Calculated properties

1. chalcopyrite CdSiAs2: G0W0 from r2SCAN lowest direct r2SCAN+G0W0 bandgap 1.49 eV, Eg,dir − Eg (G0W0 on r2SCAN) 0.00 eV; vs lab value: band gap = 1.55 eV (chalcopyrite, 298 K, direct)
2. SrAl4O7 (space group C2/c): G0W0 from r2SCAN lowest direct r2SCAN+G0W0 bandgap 6.96 eV, Eg,dir − Eg (G0W0 on r2SCAN) 0.00 eV; vs lab value: SrAl4O7 (C2/c): optical gap = 5.11 eV (powder, doped with 15% Dy3+, combustion synthesis, UV absorption)
3. KSbS2 (space group P2_1/c), start: r²SCAN: G0W0 from r2SCAN lowest direct r2SCAN+G0W0 bandgap 2.97 eV, Eg,dir − Eg (G0W0 on r2SCAN) 0.00 eV; vs lab value: KSbS2 (C2/c): band gap = 1.67 eV (polycrystal, 300 K, database entry flagged as not calculated)
4. ordered NaMg0.5Zn0.5P (space group Ibam), start: r²SCAN: G0W0 from r2SCAN lowest direct r2SCAN+G0W0 bandgap 2.54 eV, Eg,dir − Eg (G0W0 on r2SCAN) 0.00 eV
5. Ta2NbN5 (space group Cmcm), start: r²SCAN: G0W0 from r2SCAN lowest direct r2SCAN+G0W0 bandgap 1.89 eV, Eg,dir − Eg (G0W0 on r2SCAN) 0.03 eV
6. YBS3 (space group R32), start: r²SCAN: G0W0 from r2SCAN lowest direct r2SCAN+G0W0 bandgap 3.76 eV, Eg,dir − Eg (G0W0 on r2SCAN) 0.31 eV
7. zinc-blende CdTe, start: r²SCAN: G0W0 from r2SCAN lowest direct r2SCAN+G0W0 bandgap 1.74 eV, Eg,dir − Eg (G0W0 on r2SCAN) 0.00 eV; vs lab value: band gap = 1.45 eV (298 K)
8. B3 AlAs: G0W0 from r2SCAN lowest direct r2SCAN+G0W0 bandgap 3.28 eV, Eg,dir − Eg (G0W0 on r2SCAN) 0.77 eV; vs lab value: smallest direct gap = 3.0 eV (zincblende)
9. CsBrF (space group P4/mmm): G0W0 from r2SCAN lowest direct r2SCAN+G0W0 bandgap 5.86 eV, Eg,dir − Eg (G0W0 on r2SCAN) 0.06 eV
10. LiTaOF4 (space group Cc): G0W0 from r2SCAN lowest direct r2SCAN+G0W0 bandgap 7.67 eV, Eg,dir − Eg (G0W0 on r2SCAN) 0.01 eV
11. Ca2Na2NCl3 (space group P-3m1): G0W0 from r2SCAN lowest direct r2SCAN+G0W0 bandgap 4.10 eV, Eg,dir − Eg (G0W0 on r2SCAN) 0.04 eV
12. Na3AsS4 (space group Pmn2_1), start: r²SCAN: G0W0 from r2SCAN lowest direct r2SCAN+G0W0 bandgap 4.62 eV, Eg,dir − Eg (G0W0 on r2SCAN) 0.03 eV
13. SnKH3 (space group R3m), start: r²SCAN: G0W0 from r2SCAN lowest direct r2SCAN+G0W0 bandgap 4.90 eV, Eg,dir − Eg (G0W0 on r2SCAN) 0.40 eV
14. InCdAsS (space group R3m): G0W0 from r2SCAN lowest direct r2SCAN+G0W0 bandgap 1.04 eV, Eg,dir − Eg (G0W0 on r2SCAN) 0.00 eV
15. TiAlRbO4 (space group Cm): G0W0 from r2SCAN lowest direct r2SCAN+G0W0 bandgap 7.01 eV, Eg,dir − Eg (G0W0 on r2SCAN) 0.03 eV
16. SrTeS2 (space group P-42_1m), start: r²SCAN: G0W0 from r2SCAN lowest direct r2SCAN+G0W0 bandgap 2.34 eV, Eg,dir − Eg (G0W0 on r2SCAN) 0.09 eV